Crystal, Symmetry, System, Method, Remark, Result, experiment
BaCo2Pb2, I4/mmm, -, MS0, -, DOS near E_F (about ±0.2 eV) 0.799 states/eV per atom; electron spin polarization in an energy window around E_F -43.24 %; largest atomic spin magnetic moment 1.822 μ_B, -
wurtzite ZnTe, -, -1.5% biaxial strain in the (11-20) plane, AM05, -, electron effective mass m* 0.09 m_0, "unstrained ZnTe (phase not stated): electron mass = 0.122 m_e (3.5 K, cyclotron resonance)"
Mn2CoAl, F-43m, "+1.5% biaxial strain in the (110) plane, other dimensions held", r²SCAN, -, net spin moment 2.00 μB/atom, Mn2CoAl (F-43m): net moment = 0.482 μB/atom (on a polycrystal)
Mn3SnN, Cmcm, -, HISS, doubtful: it relaxed to a cell whose proportions differ from the given one's by over 8%, DOS near E_F (about ±0.2 eV) 0.174 states/eV per atom; electron spin polarization in an energy window around E_F 59.75 %; largest atomic spin magnetic moment 4.226 μ_B, "Mn3SnN (T1 tetragonal (c/a > 1)): ordered moment = 3.5 μB (for Mn, Mn(III) site, approximate, preliminary data, neutron diffraction)"
C2ZnN2Te2, C2/m, at 0.5 GPa, HSE06+D3, -, calculated E_gap 1.35 eV, -
Li5NI2, Immm, -, PET-OMAD-S+D3(BJ) (machine-learned potential), without LO-TO splitting, maximum zone-center phonon frequency (no LO-TO splitting) 643 cm-1, -
beta-Mn2V2O7, -, "-2.4% biaxial strain in the (001) plane, other dimensions held", PBEsol+DMFT, -, max. long-lived d moment (PM state) 4.787 μ_B; highest instantaneous on-site magnetic moment of the d electrons 4.810 μ_B, -
ZrAu2Al, P63/mmc, -2.4% biaxial strain in the (0001) plane, SOGGA, -, DOS near E_F (about ±0.2 eV) 0.538 states/eV per atom; strain-induced change in total energy 18.85 meV atom⁻¹; avg. in-plane stress (+ = tension) -6.900 GPa, -
Li3CrO8, I-42m, -, GGA-PBEsol, doubtful, electron effective mass m* 2.67 m_0, -
Cd2As3I, C2/c, -1% biaxial strain in the (010) plane, r²SCAN, -, hole effective mass (harmonic mean over directions) 0.515 m_0; strain-induced change in total energy 1.351 meV atom⁻¹; avg. in-plane stress (+ = tension) -0.689 GPa, -
Ni2PtCu4Al3, P3m1, -, r²SCAN, -, DOS near E_F (about ±0.2 eV) 0.381 states/eV per atom, -
RbLiSe, P4/nmm, +1.2% uniaxial strain along [100], rev-vdW-DF2, -, strain-induced change in total energy 0.457 meV atom⁻¹; applied uniaxial stress (σ > 0 for tension) 0.450 GPa, -
ZrSiTe, -, "sheet, +3% uniaxial strain along a shortest lattice vector", r²SCAN, -, vacuum work function 4.89 eV, -
WC, P63/mmc, -, SCAN, -, ΔH_f 0.14 eV/atom, "WC (hexagonal, P-6m2): formation enthalpy = -38.1 kJ/mol, or -0.197 eV/atom (298 K, error above 10%)"
Hg2CdTe3, P-3m1, -, GGA-PBEsol, -, DOS near E_F (about ±0.2 eV) 0.484 states/eV per atom, -
Zr4ZnC2Bi, P-6m2, +1% biaxial strain in the (10-10) plane, MACE-MPA-0 (machine-learned potential), -, strain-induced change in total energy 2.053 meV atom⁻¹; avg. in-plane stress (+ = tension) 1.822 GPa, -
NpSn3, P4/mmm, +0.5% biaxial strain in the (100) plane, HISS, -, DOS near E_F (about ±0.4 eV) 0.390 states/eV per atom; largest atomic spin magnetic moment 3.872 μ_B, "unstrained NpSn3 (AuCu3 type, Pm-3m): ordered moment = 0.29 μB (for Np, from Mössbauer effect, not neutrons)"
chalcopyrite CuGaS2, -, -3% uniaxial strain along [110], SCAN0, -, calculated direct band gap 3.141 eV, "unstrained CuGaS2 (chalcopyrite, I-42d): band gap = 2.43 eV (300 K)"
RuPd2NiSi4, Pm, +0.5% uniaxial strain along [010], GGA-PBEsol, -, DOS near E_F (about ±0.2 eV) 0.237 states/eV per atom; strain-induced change in total energy 0.167 meV atom⁻¹; applied uniaxial stress (σ > 0 for tension) 0.602 GPa, -
KPdF6, R-3m, -3.6% uniaxial strain along [1-100], PBEsol+DMFT, -, max. long-lived d moment (PM state) 0.738 μ_B; highest instantaneous on-site magnetic moment of the d electrons 1.389 μ_B, -
KNaBeGeCl6, R3, -, GGA-PBEsol, -, electron effective mass m* 1.20 m_0, -
Rb2Mn2Nb4O13, C2/m, -, PBE+U, -, largest atomic spin magnetic moment 4.600 μ_B, -
CaIrPd, Imma, on the lattice of CaIrNi, r²SCAN+rVV10, -, DOS near E_F (about ±0.2 eV) 0.515 states/eV per atom, -
C4H12F4O2S2Ge2, P-1, at 4.5 GPa, HSE, -, calculated direct band gap 5.390 eV, -
C5H12Cl2N4OZn, P-1, at 3 GPa, PET-OMat-S+D3(BJ) (machine-learned potential), -, minimum optical phonon frequency ω_min at the Γ point (imaginary modes negative) 59.01 cm-1, -
W2N3Cl3, Pm, -, r²SCAN+rVV10, -, mean first-shell distance ⟨R⟩ for the Cl site 2.958 Å, -
ordered Ti0.125Zr0.875, Immm, -, MACE-MPA-0 (machine-learned potential), -, G_VRH 27.53 GPa; Young's modulus (Voigt–Reuss–Hill average) 75.01 GPa; Poisson's ratio (Voigt–Reuss–Hill average) 0.362; longitudinal sound velocity v_l (polycrystalline) 4.490 km s⁻¹; v_t (polycrystal) 2.085 km s⁻¹; Θ_D (elastic) 247.6 K, -
Pd5Ag2Te, I4mm, -, SevenNet-0 (machine-learned potential), -, elastic modulus C44 34.47 GPa; Poisson's ratio (Voigt–Reuss–Hill average) 0.416, -
Hg2CaGe, Fm-3m, -, HSEsol, -, calculated E_gap 0.00 eV, -
ordered Ta0.5Nb0.5Pd2, Cmmm, +1% biaxial strain in the (001) plane, r²SCAN, -, longest center-to-vertex distance in the Nb coordination polyhedron 2.872 Å; lattice strain perpendicular to the (001) planes -0.704 %, -
MnFeV3O10, C2/m, -, r²SCAN, -, largest atomic spin magnetic moment 4.430 μ_B, -
Zr2CoRh, Cmmm, -, AM05, -, DOS near E_F (about ±0.2 eV) 0.907 states/eV per atom, -